DFT results

| crystal | symmetry | theory | remark | mean atomic volume [A^3/atom] | experiment |
|---|---|---|---|---|---|
| Cd2Zn2S3Se | Cm | r²SCAN | - | 23.2 | - |
| Mo4Se3Te5 | Cm | DFT-LDA | - | 22.4 | - |
| cubic Ca2ScSbO6 | Fm-3m | HSE | - | 12.7 | - |
| triclinic AgCu3In | P-1 | GGA-PBEsol | - | 14.5 | - |
| tetragonal HfVTa2Ge2 | I4mm | GGA-PBEsol | - | 16.9 | - |
| tetragonal Nb2Pd | I4/mcm | r²SCAN | - | 17.4 | - |
| monoclinic BaI2O6 | C2/c | SevenNet-l3i5 (machine-learned potential) | doubtful: it relaxed to a cell whose proportions differ from the given one's by over 8% | 20.1 | - |
| Y7Ni2TeSe | Imm2 | GGA-PBEsol | - | 24.5 | - |
| tetragonal BaHAt | P4/nmm | HSE | - | 30.9 | - |
| tetragonal Tl2CdGeSe4 | I-42m | r²SCAN0 | - | 27.8 | - |
| CdHgZn2Se4 | Pm | GGA-PBEsol | - | 25.4 | - |
| monoclinic Nb5Fe | C2/m | r²SCAN | - | 16.9 | - |
| tetragonal LuAu4 | I4/m | r²SCAN | - | 18.6 | - |
| SrAl6 | P4/mmm | r²SCAN | - | 22.1 | - |
| monoclinic Nb5Ag | P2/m | GGA-PBEsol | - | 17.3 | - |
| HfNbTi2C4 | P-1 | r²SCAN | - | 11.0 | - |
| Sb2SeTe2 | P21/m | HSE06+D3 | - | 30.9 | Sb2SeTe2 (R-3m): volume = 30.32 Å³/atom (302 K, diffraction) |
| hcp In | P63/mmc | PET-OMat-S (machine-learned potential) | - | 27.8 | In (I4/mmm): volume = 26.02 Å³/atom (diffraction) |
| triclinic Ni3Sn4 | P-1 | GGA-PBEsol | - | 17.5 | Ni3Sn4 (C2/m): volume = 17.86 Å³/atom (diffraction) |
| tetragonal CaScSe2 | P4/nmm | PET-MAD-S 1.6 (machine-learned potential) | - | 23.1 | - |
| orthorhombic KGaS2 (potassium thiogallate) | Pna21 | r²SCAN | - | 25.5 | - |
| CoCrAs2 | Pmn21 | SevenNet-0 (machine-learned potential) | - | 14.5 | - |
| tetragonal MnFe4Al3 | P4/mmm | PET-OMat-S (machine-learned potential) | - | 11.6 | - |
| monoclinic Co3RuNi4Si4 | Pm | r²SCAN | - | 11.1 | - |